Simulation summary

According to MS2, rock-salt ScP (Fm-3m) has an atomic volume of 18.8 Å^3/atom. Measurements on ScP (Fm-3m) find a volume of 18.74 Å³/atom (diffraction). At the SCAN level, Cu4 Mg1 Ti1 (F-43m, no. 216) shows an atomic volume of 13.2 Å^3/atom. According to r2SCAN+rVV10, In1 Ir1 Ru1 Ti1 (F-43m, no. 216) has a ΔE_f of -0.65 eV per atom. At the r²SCAN level, In1 Rh2 Sn3 (Fmm2, no. 42) shows an atomic volume of 19.7 Å^3/atom. According to PBEsol, H1 Na1 S1 (I4/m, no. 87) (-1.2% biaxial strain parallel to (001)) has an ε(0) of 10.1. At the PBEsol level, B1 NaF shows an atomic volume of 12.3 Å^3/atom. As measured, it has a volume of 12.44 Å³/atom (303 K, diffraction). At the r²SCAN level, Ge1 Si2 Zr2 (C2/c, no. 15) shows a ΔE_f of -0.60 eV per atom. At the r2SCAN+D3(BJ) level, Si3GeTe4I4 (P1) (-0.75% biaxial strain in the (010) plane) shows a computed band gap of 1.03 eV. At the HSE06 level, defect chalcopyrite MgGa2Se4 shows an atomic volume of 25.7 Å^3/atom. According to AM05, ordered SrS0.8Se0.2 (C2/m, no. 12) (remark: doubtful) has a m_e* of 0.40 m_0. According to r2SCAN+D3(BJ), S (Cmme, no. 67) has a computed band gap of 1.18 eV. In experiments on S (Fddd), the band gap is 2.6 eV (300 K). At the PET-OMAD-S (machine-learned potential) level, Nb2 Rh1 V1 (P4/mmm, no. 123) (+4.5% biaxial strain parallel to (001)) shows an E_strain of 54.04 meV per atom and an average of the two in-plane principal stresses (tension taken as positive) of 11.46 GPa. At the BEEF-vdW level, Al4 As1 In1 P4 (R3m, no. 160) shows an atomic volume of 22.5 Å^3/atom. At the HISS level, S1 Se5 Zn6 (P3m1, no. 156) shows a computed direct gap E_g,dir of 2.950 eV. According to PBEsol+SOC, HfZrGeP (R3m) (remark: doubtful: it includes the strain energy of another functional's geometry) has a ΔE_f of -0.98 eV per atom. According to r²SCAN, In4NAs3 (P3m1) (at 3 GPa) has a relative volume variation of -4.117 %.